First-principles data

Compound  Symmetry  Case  Functional  Volume [Å³/atom]  experiment
Ta5Al  Cmmm  -  DFT-r2SCAN  18  -
WGe  P4/nmm  -  DFT (LDA)  15  -
BaGaSi  P4/nmm  -  DFT-HSE06  28  -
ordered SnS0.4Se0.6  R-3m  -  PET-OMAD-S (machine-learned potential)  25  -
TiRuCoGa  F-43m  at 2 GPa  DFT (LDA)  12  -
Sr3CuAg2As3  R32  -  r2SCAN+rVV10  24  -
Cd4HgSe2Te3  Imm2  -  r2SCAN+rVV10  32  -
cadmium indium sulfide  I4/m  -  DFT-PBEsol  25  CdIn2S4 (Fd-3m): volume = 22.48 Å³/atom (diffraction)
Y3Ag2In  P4/mmm  -  DFT-r2SCAN  25  -
MgZr2Sn  P4/mmm  -  DFT (LDA)  20  -
VRu3  P63/mmc  -  optB88-vdW  14  -
Y2CS  P63/mmc  -  mBEEF  19  -
Ag10PtAu  Fmmm  -  DFT-PBEsol  16  -
FePb2  I4/mcm  -  PET-OMat-S (machine-learned potential)  23  -
InTe  Fm-3m  -2% uniaxial strain along [111]  DFT-r2SCAN  30  unstrained InTe (Fm-3m): volume = 29.22 Å³/atom (diffraction)
VW3CN3  Amm2  -  DFT-PBEsol  10  -
CdAl4As4S  R3m  -1% biaxial strain in the (10-10) plane  DFT-PBEsol  23  -
MgYPdAu  F-43m  -  DFT-PBEsol  19  -
Ba3As2  P-3m1  -  DFT-r2SCAN  38  -
Hf4PtCu  P4/mmm  -  DFT-r2SCAN  19  -
YSi2NbO8  I-4m2  -  DFT-r2SCAN  11  -
Al5P3BiSb  R3m  -  HISS  24  -
VCo3S4  P-43m  -  DFT (LDA)  16  -
BaZnAuGa2  Imm2  -  r2SCAN+SOC  22  -